First-principles data

1. CuIr3Si4Zr2 (space group P-4m2): HSE06 heat of formation -0.91 eV atom⁻¹
2. Cr2O3 (space group Immm), spins parallel: WC largest local spin magnetic moment μ_spin 2.802 μB; vs expt.: Cr2O3 (R-3c): ordered moment 2.76 μB (for Cr, extrapolated to 0 K)
3. B2Mn (space group P6/mmm): LDA (remark: not the ground state) average volume per atom 7.2 A^3/atom; vs expt.: volume 7.92 Å³/atom (diffraction)
4. CuN2P (space group I-42d), (001)-plane biaxial strain: -1.2%: HSE06 strain perpendicular to the (001) plane 1.212 %
5. In2O7Si2 (space group C2/m), uniaxial strain ∥ [001]: -0.8%: HSE06 unit-cell edge length a 6.651 Å, b lattice parameter 8.680 Å, c-axis length 4.680 Å, mass per unit volume 5.015 g/cm³, mean nearest-neighbour (NN) spacing 1.714 Å, smallest first-neighbour distance of silicon 1.609 Å; vs expt.: In2O7Si2 (C2/m): a = 6.626, b = 8.604, c = 4.707 Å (single crystal, 300 K, single-crystal X-ray diffraction, on the paper's own axes); unstrained In2O7Si2 (C2/m): density 5112 kg/m³
6. CuNZr3 (space group Cmcm): r²SCAN K0 153 GPa
7. CoHf6Se2 (space group P-62m), +2.4% [1-100] uniaxial strain, lateral dimensions fixed: r²SCAN+rVV10 near-Fermi-level density of states (DOS, window half-width ≈ 0.2 eV) 0.489 states/eV per atom, total energy per atom referenced to zero strain 7.077 meV atom⁻¹, longitudinal stress in uniaxial tension (+) or compression (−) 5.088 GPa
8. CH6BF4N3 (space group R3m), under 4 GPa pressure: HSE06+D3 calculated band gap Eg 7.34 eV; vs expt.: CH6BF4N3 (R3m) at ambient pressure: optical gap 6.42 eV (UV transmission cut-off edge)
9. Sn2Te3 (space group R-3m): rVV10 unit-cell edge length a 4.354 Å, c-axis length 61.66 Å, mass per unit volume 6.105 g/cm³, mean nearest-neighbour (NN) spacing 3.042 Å
10. L12 Ga3Np: r²SCAN heat of formation -0.38 eV atom⁻¹
11. Mg2Ge2SbPAs2 (space group P1): SevenNet-0 (machine-learned potential) K0 46 GPa
12. MoNbTe6W (space group P3m1): LDA heat of formation -0.24 eV atom⁻¹
13. MoN5Zr4 (space group R-3m): HSE06 calculated band gap Eg 0.00 eV
14. Mn2NbTe6 (space group C2/m), (010)-plane biaxial strain: +1.6%: vdW-DF-cx near-Fermi-level density of states (DOS, window half-width ≈ 0.2 eV) 0.555 states/eV per atom, near-EF spin polarization -26.44 %, largest local spin magnetic moment μ_spin 2.744 μB
15. CrF6 (space group R-3), under 6 GPa pressure: r²SCAN+rVV10 relative volume variation -13.89 %
16. BP2Sc4 (space group I4/mmm): HSE06 near-Fermi-level density of states (DOS, window half-width ≈ 0.2 eV) 0.443 states/eV per atom